[PBEsol] VRuCoNi (Pmmm), on the lattice of VRuCoPt: VRH Poisson's ratio = 0.238, v_L (polycrystal) = 5.656 km/s, transverse sound velocity v_t of the polycrystalline aggregate = 3.316 km/s, elastic-constant Debye temperature T_D = 469.5 K
[r2SCAN] Pb6GeSi5 (P3m1): formation energy per atom = 0.37 eV per atom
[PET-OMat-S (machine-learned potential)] Ti2Ir3CuSi4 (P-4m2): B_0 = 177 GPa
[PBEsol] Pt5Al7 (No. 38), cell parameters taken from Ag5Al7: average DOS within approximately ±0.4 eV of the Fermi level = 0.405 states/eV per atom
[MS-PBEl] Cs2RbAsF6 (Fm-3m): formation energy per atom = -2.43 eV per atom
[r2SCAN] Co3Ru3Al5Ge (No. 35): lattice parameter along the a axis = 4.138 Å, lattice parameter b = 12.42 Å, lattice parameter c = 5.773 Å, density ρ = 7.695 g/cc, mean distance to the closest neighbouring atom = 2.494 Å
[PET-OMat-S (machine-learned potential)] Ga4N3P (No. 38): volume = 13.9 Å3/atom
[r2SCAN] CuMnO2 (No. 2), +0.5% strain applied along the [100] axis: total magnetic moment per atom = 0.00 μB per atom
[LDA] TaMnCo2 (P4/mmm), spins up-up-down: total magnetic moment per atom = 0.19 μB per atom
[HSE06] ordered Ga0.4Sc0.6N (No. 12), +3% (010) biaxial strain: calculated VBM–CBM gap = 2.26 eV
[WC] SnC (R3m) (remark: doubtful: it includes the strain energy of another functional's geometry): formation energy per atom = 0.79 eV per atom
[PBEsol] BaP2HfO6 (No. 148) (remark: without LO-TO splitting): highest optical phonon frequency at Γ = 965 cm⁻¹
[r2SCAN+rVV10] BaSrHgGe (No. 216) (remark: doubtful: it includes the strain energy of another functional's geometry): formation energy per atom = -0.66 eV per atom
[r2SCAN] Y3Pd2Mg7 (R-3m): density ρ = 3.909 g/cc, mean distance to the closest neighbouring atom = 2.897 Å, lattice parameter along the a axis = 5.868 Å, lattice parameter c = 27.77 Å, mean first-shell distance ⟨R⟩ for the Mg site = 2.904 Å
[TASK] FrRbNaSb (No. 164): calculated minimum direct band gap = 1.909 eV
[r2SCAN] Cu4Sb6N12O (I-43m): density ρ = 5.489 g/cc, mean distance to the closest neighbouring atom = 2.006 Å, lattice parameter along the a axis = 8.910 Å, average of the 4 shortest interatomic distances from the Sb site = 1.997 Å
[r2SCAN+SOC] WNi5Al4 (P4/mmm), -3% biaxial strain in the (001) plane: average DOS within approximately ±0.2 eV of the Fermi level = 0.557 states/eV per atom
[r2SCAN] Sr2BiI (Imma): volume = 40.5 Å3/atom
[GW (G0W0@HSE06)] B6P3AsSb2 (No. 156): calculated VBM–CBM gap = 0.99 eV
[HISS] Kr (Fm-3m), at 2 GPa: calculated VBM–CBM gap = 9.49 eV [experiment: Kr (solid) at ambient pressure: band gap = 11.6 eV (ionization to conduction band bottom)]
[PBEsol+U] Mg7MnO8 (No. 123), +1% strain applied along the [110] axis: total magnetic moment per atom = 0.31 μB per atom
[r2SCAN] ζ′-Au5Sn, [0001]–[1-100] shear strain: +3% (remark: doubtful): E(ε) − E(0) = 1.476 meV/atom
[PBEsol] PdPtTi2 (No. 6): density ρ = 10.93 g/cc, mean distance to the closest neighbouring atom = 2.687 Å, lattice parameter along the a axis = 2.750 Å, lattice parameter b = 4.545 Å, lattice parameter c = 4.838 Å, β (conventional cell) = 93.06 degrees
[PBEsol] chalcopyrite CdGeP2: volume = 22.2 Å3/atom [experiment: volume = 22.15 Å³/atom (diffraction)]
[r2SCAN] Be12Ti (No. 139): lattice parameter along the a axis = 7.325 Å, lattice parameter c = 4.153 Å, density ρ = 2.325 g/cc, mean distance to the closest neighbouring atom = 2.159 Å [experiment: a = 7.36, c = 4.195 Å (ThMn12 type), density = 2.28 g/cm³ (ceramic)]
[AM05] HfFe2O (No. 65), up-up-down spin configuration: highest spin magnetic moment among all atomic sites = 2.446 μB, energy relative to the FM-initialized state = 11.33 meV per Fe atom
[r2SCANh] Mg2MnCdSeTe3 (No. 6), cell parameters taken from Mg2CdHgSeTe3: total magnetic moment per atom = 0.62 μB per atom
[PBEsol] Sc2YAlN4 (No. 8) (remark: doubtful): mean high-frequency relative permittivity = 9.931, direction-averaged n(0) = 3.151
[r2SCAN] Mg4Pd3Cu (No. 65): formation energy per atom = -0.55 eV per atom
[SevenNet-0 (machine-learned potential)] Cs2RbAgF6 (No. 225): volume = 22.2 Å3/atom
[r2SCAN] LaLu2TaO7 (No. 63), -0.75% (001) biaxial strain: strong-absorption onset (α = 10 μm⁻¹) = 4.772 eV, R(589 nm) = 13.59 %, n(589 nm) = 2.168, imaginary part of the refractive index at 589 nm = 0.000, n(193 nm) = 2.491, imaginary part of the refractive index at 193 nm = 0.896
[PET-OMAD-S (machine-learned potential)] ordered CaS0.25Se0.75 (No. 65): volume = 24.5 Å3/atom